Computed values

Task: estimate the DFT-PBEsol result for ScAuZr2O6 in I-42m.
Answer: mass per unit volume 6.951 g/cm^3, nearest-neighbor distance averaged over all atoms 2.147 Å, lattice parameter a 5.446 Å, lattice parameter c 8.382 Å and mean bond length between the Au site and its 20 nearest neighbours 3.098 Å

Task: estimate the SevenNet-l3i5 (machine-learned potential) result for Ga5AlN6 in Cm (-3.6% (001) biaxial strain, out-of-plane dimension fixed).
Answer: strain energy per atom 41.44 meV/atom and mean in-plane stress σ∥ (positive = tensile) -17.31 GPa

Q: What does BLYP give for ScTaPd2Sn2 in R3m?
A: The enthalpy of formation is -0.48 eV/atom.

Q: What does DFT-PBE give for Pb2Si3C5 in Cm?
A: The mass per unit volume is 6.963 g/cm^3, the nearest-neighbor distance averaged over all atoms is 1.970 Å, the lattice parameter a is 11.04 Å, the b is 3.330 Å, the lattice parameter c is 8.283 Å and the lattice angle β of the conventional cell is 118.9 °.

Task: estimate the DFT-PBEsol result for CoIrCuAl in I-4m2.
Answer: enthalpy of formation -0.19 eV/atom

Q: What does DFT-PBEsol give for ordered Ge0.5Si0.5C in P3m1 (P3m1 atomic arrangement with 38% mixed pairs)?
A: The energy difference ΔE with respect to the P3m1 arrangement having 25% dissimilar-atom pairs is -3.815 meV/atom.

Task: estimate the DFT-PBE result for CsScNb2O7 in P4/mmm.
Answer: enthalpy of formation -2.61 eV/atom

Task: estimate the DFT-PBEsol result for VSi2 in I4/mmm (remark: without LO-TO splitting).
Answer: highest-frequency Γ mode without LO–TO splitting 405 cm⁻¹

Q: What does PET-OMat-S+D3(BJ) (machine-learned potential) give for Ba2ZrTiO6 in Fm-3m (uniaxial [110] strain of +1%)?
A: The mean atomic volume is 13.9 Å^3/atom.

Task: estimate the DFT-PBEsol result for β′-AgZn.
Answer: mean atomic volume 15.2 Å^3/atom
Experimentally, AgZn (Pm-3m) has a volume of 15.72 Å³/atom (diffraction).

Q: What does GFN1-xTB (tight binding) give for GeSi2 in Imma (at a pressure of 6 GPa)?
A: The min. optical phonon freq. at Γ (imag. as negative) is 75.43 cm⁻¹.

Task: estimate the DFT (LDA) result for CsCl-type RuSc.
Answer: mean atomic volume 15.5 Å^3/atom
In experiments on it, the volume is 16.43 Å³/atom (diffraction).

Task: estimate the DFT-HSE06 result for ordered Hg0.5Zn0.5Se in P3m1.
Answer: calculated direct band gap 0.622 eV

Q: What does DFT-PBEsol give for CdZn3SeTe3 in P3m1?
A: The min. optical phonon freq. at Γ (imag. as negative) is 27.34 cm⁻¹.

Q: What does PET-MAD-S 1.6+D3(BJ) (machine-learned potential) give for Rb5PCl2 in P4/mmm (remark: without LO-TO splitting)?
A: The highest-frequency Γ mode without LO–TO splitting is 167 cm⁻¹.

Task: estimate the DFT-PBEsol result for Sr2VSnS6 in P-3m1.
Answer: mean atomic volume 22.1 Å^3/atom

Task: estimate the DFT-PBE result for LiPd in P-6m2.
Answer: mean atomic volume 14.1 Å^3/atom
As measured, it has a volume of 13.76 Å³/atom (diffraction).

Task: estimate the PBE+D3(BJ) result for gamma-In2S3 in P-3m1 (-1% biaxial strain in the (0001) plane).
Answer: strain perpendicular to the (0001) plane 0.794 %

Task: estimate the DFT-PBE result for Li2TaAsO6 in P4/m.
Answer: electron band mass 0.33 m0

Task: estimate the DFT-r2SCAN result for RbPb2PBr2 in P-6m2.
Answer: mean atomic volume 32.6 Å^3/atom

Task: estimate the DFT-PBE result for ordered Hf2Al0.5Ga0.5 in P4/nbm.
Answer: electronic density of states near the Fermi level (within about 0.4 eV) 0.967 states/eV per atom and energy relative to the ordered I422 structure 0.785 meV/atom

Q: What does GFN1-xTB (tight binding) give for Si5C4Sn in R3m (at 3 GPa)?
A: The mean atomic volume is 12.9 Å^3/atom.

Task: estimate the MACE-MPA-0 (machine-learned potential) result for RuNbO4 in P2_1/c.
Answer: min. optical phonon freq. at Γ (imag. as negative) 52.32 cm⁻¹

Task: estimate the rev-vdW-DF2 result for h-BN (biaxially strained by +1.5% in the (0001) plane).
Answer: mean atomic volume 9.2 Å^3/atom
Experiment gives unstrained BN (P63/mmc) a volume of 9.04 Å³/atom (diffraction).

Task: estimate the HSEsol result for CuF2 in Pbca (remark: not the ground state).
Answer: net magnetic moment μ 0.33 μB per atom

Q: What does DFT-PBE give for a nanosheet of ordered Bi2Te1.5Se1.5 (biaxial in-plane strain ε = +2.25%)?
A: The electron affinity χ is 5.07 eV.

Q: What does DFT-PBEsol give for hcp Ta?
A: The mean atomic volume is 18.1 Å^3/atom.
Experimentally, Ta (P-421m) has a volume of 18.41 Å³/atom (diffraction).

Task: estimate the DFT-PBEsol result for Co2Ni3Si10 in R-3m (biaxially strained by -1.6% in the (0001) plane).
Answer: mean atomic volume 12.5 Å^3/atom

Q: What does PET-OMAD-S+D3(BJ) (machine-learned potential) give for HfGeTi2O8 in Pmm2 (under +0.75% shear between [010] and [001]) (remark: doubtful: it relaxed to a cell whose proportions differ from the given one's by over 8%)?
A: The strain energy per atom is -14.88 meV/atom and the shearing stress (τ) is -1.956 GPa.

Q: What does DFT-PBE give for LuInGa2O6 in Cm?
A: The electron band mass is 0.25 m0.

Q: What does DFT-PBE give for Sr2WO4 in I4/mmm?
A: The electronic density of states near the Fermi level (within about 0.2 eV) is 0.323 states/eV per atom.

Q: What does DFT-PBE give for VSe2 in P-3m1 (under +6.75% shear between [11-20] and [1-100])?
A: The net magnetic moment μ is 0.00 μB per atom.